When Mo2CuAl5 (P4/mmm) is calculated with PET-OMAD-S (machine-learned potential), the average volume per atom is 14 Å³/atom. In the lab, PbS (Fm-3m) shows a volume of 26.15 Å³/atom (diffraction). When zinc-blende PbS is calculated with WC, the average volume per atom is 35 Å³/atom. We ran B3LYP on monoclinic CaY2F8 (C2/m) and found that its average volume per atom is 16 Å³/atom. When Hf2VPt (P4/mmm) is calculated with DFT-r2SCAN, the average volume per atom is 18 Å³/atom. We ran DFT-PBEsol on In2SbTe (P4/mmm) and found that its average volume per atom is 28 Å³/atom. When monoclinic KRb2InF4 (Pm) is calculated with DFT-PBEsol, the average volume per atom is 21 Å³/atom. We ran r²SCAN+rVV10 on rhombohedral SnAsS3 (R-3) and found that its average volume per atom is 25 Å³/atom. When hexagonal Mn3N (P6_322) is calculated with MACE-MPA-0 (machine-learned potential) (remark: not the ground state), the average volume per atom is 10 Å³/atom. We ran PET-OMat-S (machine-learned potential) on monoclinic CsTlIn2I4 (P2/m) and found that its average volume per atom is 48 Å³/atom. When Sc4Bi2AsTe (Cmmm) is calculated with DFT (LDA), the average volume per atom is 23 Å³/atom. When BaHfP2 (C2/m) is calculated with DFT-PBEsol, the average volume per atom is 24 Å³/atom. In experiments on unstrained GaAs (F-43m), the volume is 22.59 Å³/atom (diffraction). We ran WC on cubic GaAs (+4.5% uniaxial strain along [001]) and found that its average volume per atom is 23 Å³/atom.